Q: What does r2SCAN+D3(BJ) give for KCuO (I4/mmm)?
A: The atomic volume is 19.1 Å3/atom.
In the lab, it shows a volume of 19.82 Å³/atom (diffraction).

Q: What does rVV10 give for HfW₃Se₇Te (P3m1)?
A: The atomic volume is 23.0 Å3/atom.

Q: What does r²SCAN give for BaMg₂As₂O₈ (R3̄) (at 6 GPa)?
A: The atomic volume is 11.9 Å3/atom.

Task: estimate the PBEsol result for Li2MgBr2Cl2 (Cmmm).
Answer: atomic volume 20.9 Å3/atom

Q: What does PBEsol give for Zr₃Ag₂PdAl₃ (P6̄2m)?
A: The atomic volume is 18.0 Å3/atom.

Task: estimate the r²SCAN result for In₂AlAs₂P (Cm).
Answer: atomic volume 25.5 Å3/atom

Task: estimate the HSE06+D3(BJ) result for 3R-NbSe2 (R3m).
Answer: atomic volume 20.2 Å3/atom
Experimentally, NbSe2 (R3m) has a volume of 21.62 Å³/atom (diffraction).

Task: estimate the PBEsol result for ordered In₀.₆Ga₀.₂Al₀.₂As₀.₄Sb₀.₆ (Cm).
Answer: atomic volume 29.5 Å3/atom

Q: What does optB86b-vdW give for NbNi₅ (F4̄3m) (at 6 GPa)?
A: The atomic volume is 11.4 Å3/atom.

Q: What does PBEsol give for IrSiS (P2₁/c)?
A: The atomic volume is 15.6 Å3/atom.

Q: What does PBEsol give for Ca₂MgTeO₆ (C2/m)?
A: The atomic volume is 11.7 Å3/atom.

Task: estimate the LDA result for GaSeF (R3m) (at 6 GPa).
Answer: atomic volume 17.9 Å3/atom